Computed values

With r2SCAN+SOC, we obtain for the W-Mo-Ir-Pt compound WMoIrPt (Pmmm) a density of states within about 0.2 eV of the Fermi level of 0.544 states/eV per atom and a mean Fermi velocity of 5.013 10⁵ m/s. With r2SCAN meta-GGA, we obtain for hafnium ruthenium carbide (HfRuC) (P$\bar{6}$2m) a density of states within about 0.2 eV of the Fermi level of 0.472 states/eV per atom. Calculations on the Fe-Ru-Al compound Fe$_{2}$RuAl$_{3}$ (P4/mmm) with AM05 yield a density of states within about 0.2 eV of the Fermi level of 0.946 states/eV per atom, a spin polarisation near the Fermi level of -49.63 % and a largest spin moment on one atom of 0.775 μB. Calculations on TaHfMoRh (P4mm) with SCAN yield a density of states within about 0.2 eV of the Fermi level of 0.460 states/eV per atom. Calculations on Ti2PdAu (Fm-3m) (on the lattice of Sc2PdAu) with TM yield a density of states within about 0.2 eV of the Fermi level of 1.401 states/eV per atom, a mean Fermi velocity of 2.534 10⁵ m/s, a spin polarisation near the Fermi level of 40.16 % and a largest spin moment on one atom of 0.783 μB. Calculations on As1 Be1 P1 Pb1 (I2$_{1}$2$_{1}$2$_{1}$) (cell parameters taken from BeSnPAs) with DFT-LDA yield a density of states within about 0.2 eV of the Fermi level of 0.039 states/eV per atom. Calculations on Pb2GeSn (Pmm2) with DFT-LDA yield a density of states within about 0.2 eV of the Fermi level of 0.183 states/eV per atom. Calculations on indium tin antimonide (InSnSb) (P3m1) ([0001] axis strained by +1.5%, remaining dimensions unchanged) with r2SCAN meta-GGA yield a density of states within about 0.2 eV of the Fermi level of 0.369 states/eV per atom and a mean Fermi velocity of 8.879 10⁵ m/s. When ScCo2Sn (Fm-3m) is measured, the ordered moment is 0.55 μB (for Co, magnetization at 5 K). Calculations on the Sc-Co-Sn compound ScCo$_{2}$Sn (Fm$\bar{3}$m) with r2SCAN+SOC yield a density of states within about 0.2 eV of the Fermi level of 0.374 states/eV per atom, a largest spin moment on one atom of 0.855 μB and a largest orbital moment on one atom, in size of 0.025 μB. Calculations on Hf3Rh2Pt (P4/mmm) with SOGGA11 (remark: doubtful) yield a density of states within about 0.2 eV of the Fermi level of 0.845 states/eV per atom. With HSE06+D3(BJ), we obtain for Hf1 Se2 Te2 Zr1 (C2/m) ((100)-plane biaxial strain: -2.4%, cell clamped out of plane) a density of states within about 0.2 eV of the Fermi level of 0.127 states/eV per atom, an energy relative to the unstrained cell of 11.51 meV/atom and a mean in-plane stress, positive in tension of -2.940 GPa. With r2SCAN meta-GGA, we obtain for the Zn-Ni-Cu compound Zn$_{2}$NiCu (P4/mmm) a density of states within about 0.2 eV of the Fermi level of 0.374 states/eV per atom, a mean Fermi velocity of 7.125 10⁵ m/s, a Drude plasma energy (mean over directions) of 7.328 eV, a Drude plasma energy (in the basal plane) of 6.548 eV, a Drude plasma energy (along c) of 8.681 eV and a resistivity times mean free path, ρλ (mean over directions) of 8.359 10⁻¹⁶ Ω m². With rVV10, we obtain for S1 Te1 Ti1 (C2/m) a density of states within about 0.2 eV of the Fermi level of 0.350 states/eV per atom. With r2SCAN+SOC, we obtain for Ta3AlC (Cmcm) (on the lattice of Ta3GaC) a density of states within about 0.2 eV of the Fermi level of 0.344 states/eV per atom. Calculations on Mg2 Pd1 Pt1 Si4 Sr2 (C222) (biaxially strained by +2.25% in the (100) plane) with OFR2 yield a density of states within about 0.2 eV of the Fermi level of 0.324 states/eV per atom, an energy relative to the unstrained cell of 9.815 meV/atom and a mean in-plane stress, positive in tension of 3.695 GPa. Calculations on gallium phosphide (GaP$_{3}$) (R$\bar{3}$m) with HSEsol yield a density of states within about 0.2 eV of the Fermi level of 0.090 states/eV per atom. Calculations on Al4N2PAs (P3m1) with HSE06 hybrid DFT yield a density of states within about 0.2 eV of the Fermi level of 0.030 states/eV per atom. With HSE06 hybrid DFT, we obtain for TiIr7 (Fm-3m) (-2% biaxial strain in the (001) plane) a density of states within about 0.2 eV of the Fermi level of 0.659 states/eV per atom, an energy relative to the unstrained cell of 24.76 meV/atom and a mean in-plane stress, positive in tension of -14.77 GPa. Calculations on the Au-Cu-In compound Au$_{3}$Cu$_{2}$In (P$\bar{6}$m2) with DFT-LDA (remark: doubtful) yield a density of states within about 0.2 eV of the Fermi level of 0.259 states/eV per atom. With r2SCAN+SOC, we obtain for AgY2ScC (P4/mmm) a density of states within about 0.2 eV of the Fermi level of 1.004 states/eV per atom. Calculations on As1 Cu3 Se2 Te2 (C2) (under uniaxial strain of +1% in the [001] direction) with DFT (PBEsol) yield a density of states within about 0.2 eV of the Fermi level of 0.365 states/eV per atom, an energy relative to the unstrained cell of 0.304 meV/atom and a uniaxial stress, positive in tension of 0.398 GPa. With MS0, we obtain for the Ta-Nb-Co compound Ta$_{3}$NbCo$_{2}$ (Fmm2) a density of states within about 0.2 eV of the Fermi level of 0.835 states/eV per atom. With HSE06 hybrid DFT, we obtain for the Mg-Ta-Ni compound MgTaNi$_{2}$ (P4/mmm) a density of states within about 0.2 eV of the Fermi level of 0.280 states/eV per atom and a mean Fermi velocity of 6.379 10⁵ m/s. Calculations on PtGe2 (Fm-3m) with WC yield a density of states within about 0.2 eV of the Fermi level of 0.455 states/eV per atom and a mean Fermi velocity of 7.286 10⁵ m/s. With r2SCAN meta-GGA, we obtain for the Ta-Mo compound TaMo$_{3}$ (Fm$\bar{3}$m) a density of states within about 0.2 eV of the Fermi level of 0.469 states/eV per atom, a mean Fermi velocity of 7.221 10⁵ m/s, a Drude plasma energy (mean over directions) of 7.434 eV and a resistivity times mean free path, ρλ (mean over directions) of 7.442 10⁻¹⁶ Ω m². With DFT-LDA, we obtain for rhombohedral Ni$_{3}$C a density of states within about 0.2 eV of the Fermi level of 0.650 states/eV per atom. With HSE06 hybrid DFT, we obtain for Mo1 O6 Rb1 Se1 (P312) (remark: doubtful: a missing or small moment may come from starting with too little spin, or none) a density of states within about 0.2 eV of the Fermi level of 0.148 states/eV per atom. Calculations on Ru (under uniaxial strain of +2% in the [1$\bar{1}$00] direction) with MS-PBEl yield a density of states within about 0.2 eV of the Fermi level of 0.770 states/eV per atom, a mean Fermi velocity of 6.633 10⁵ m/s, an energy relative to the unstrained cell of 8.527 meV/atom and a uniaxial stress, positive in tension of 10.28 GPa. With HSE06 hybrid DFT, we obtain for the Sc-Cd-In compound Sc$_{2}$CdIn (Fm$\bar{3}$m) a density of states within about 0.2 eV of the Fermi level of 0.585 states/eV per atom and a mean Fermi velocity of 3.842 10⁵ m/s. Measurements on Fe3Ga (Fm-3m) find an ordered moment of 2.18 μB (for Fe, 298 K, site D). Calculations on D03 Fe3Ga (Fm-3m) with DFT (PBEsol) yield a density of states within about 0.2 eV of the Fermi level of 0.842 states/eV per atom, a mean Fermi velocity of 2.559 10⁵ m/s, a spin polarisation near the Fermi level of -39.78 % and a largest spin moment on one atom of 2.381 μB. Calculations on IrRu (Pm-3m) with HSE12 yield a density of states within about 0.2 eV of the Fermi level of 0.565 states/eV per atom, a spin polarisation near the Fermi level of -34.87 % and a largest spin moment on one atom of 2.456 μB. With r2SCAN meta-GGA, we obtain for Mn3Fe (Pm-3m) a density of states within about 0.2 eV of the Fermi level of 1.417 states/eV per atom, a mean Fermi velocity of 3.168 10⁵ m/s, a shear modulus (Hill average) of 150.8 GPa, a Young's modulus (Hill average) of 389.6 GPa, an elastic constant C11 of 433.7 GPa and an elastic constant C12 of 249.9 GPa.